crystal & space group & case & theory & remark & result & experiment \\
\hline
MgNbFe2 & Fm-3m & - & PBEsol+DMFT & - & computed VBM–CBM gap 0.00 eV & - \\
MgHfNbC & P2/m & 1 + 1 superlattice & OFR2 & - & V/N 16.7 Å³ per atom & - \\
cubic Y3TiO & Pm-3m & - & HSE06 & - & density of states N(E) averaged over approximately E_F ± 0.4 eV 0.620 states/eV per atom; near-E_F spin polarization -26.21 % & - \\
Zr2WSiGe & Pmc21 & 2 + 2 superlattice & PBEsol & - & density of states N(E) averaged over approximately E_F ± 0.4 eV 0.363 states/eV per atom & - \\
BaPtGaSnGe & Amm2 & 2 + 2 superlattice & PBEsol & - & density of states N(E) averaged over approximately E_F ± 0.4 eV 0.356 states/eV per atom & - \\
cubic Mn2CoGa & F-43m & - & PBEsol+DMFT & - & largest screened d-shell local moment in the paramagnetic phase 3.254 μB; largest instantaneous d-shell magnetic moment 3.483 μB & - \\
rocksalt scandium nitride & Fm-3m & - & WC & - & bulk modulus K 214 GPa & bulk modulus 221 GPa (powder, synchrotron XRD in a diamond anvil cell to 53.9 GPa) \\
cubic CoPt3 & Pm-3m & - & PBEsol & - & crystal density 19.07 g/cc; average nearest-neighbour interatomic distance 2.707 Å; lattice parameter along the a axis 3.828 Å; mean Co–neighbor distance (12 nearest neighbors) 2.707 Å & a = 3.831 Å (ordered Cu3Au type) \\
orthorhombic Nb2NiPt & Pmm2 & (3,3) superlattice & r²SCAN & - & V/N 15.2 Å³ per atom & - \\
trigonal Rb6TeSe5 & P31m & - & N12-SX & - & computed VBM–CBM gap 1.77 eV & - \\
Ni2Al3 & I4/mmm & - & LDA & - & computed VBM–CBM gap 0.00 eV & - \\
monoclinic Ti2AgAu & P2/m & (4,4) superlattice & HSE06 & - & heat of formation -0.21 eV/atom & - \\
orthorhombic Zr3SiB & Cmcm & - & r²SCAN-L & doubtful: it includes the strain energy of another functional's geometry & heat of formation -0.64 eV/atom & - \\
orthorhombic Hf2ZrTaW4Si4 & Aem2 & (2,2) superlattice & r²SCAN & - & density of states N(E) averaged over approximately E_F ± 0.4 eV 0.617 states/eV per atom & - \\
CaPbCu4O6 & Pmm2 & 1 + 1 superlattice & PBEsol & - & V/N 13.0 Å³ per atom & - \\
orthorhombic CoNiFe2 & Imm2 & - & EAM (force field) & - & Debye temperature Θ_D from the average sound velocity 340.8 K & - \\
CdBr2 (cadmium bromide) & - & nanosheet, bilayer, one layer rotated by 180°, Br directly above Cd & HSE06@PBE & - & computed minimum direct band gap 4.176 eV & - \\
hexagonal KInO2 & P6_3/mmc & - & PBEsol & - & median optical transition energy 7.801 eV & - \\
antiperovskite Sc3InN & - & - & r²SCAN & - & V/N 17.8 Å³ per atom & volume 17.60 Å³/atom (diffraction) \\
tetragonal AgAu & P4/nmm & (4,4) superlattice & r²SCAN & - & density of states N(E) averaged over approximately E_F ± 0.4 eV 0.262 states/eV per atom & - \\
Te2Se & - & nanosheet & rVV10 & doubtful & ionisation energy 5.88 eV & - \\
Ag2SiSSe2 & Cmc21 & - & B3PW91 & - & median optical transition energy 6.281 eV & - \\
orthorhombic Ti2Cu5Ni5 & Pmmm & (1,1) superlattice & r²SCAN & - & mean Cu–neighbor distance (12 nearest neighbors) 2.543 Å & - \\
orthorhombic FeNiPd3Au & Pmmm & (1,1) superlattice & r²SCAN & doubtful: it includes the strain energy of another functional's geometry & heat of formation -0.08 eV/atom & - \\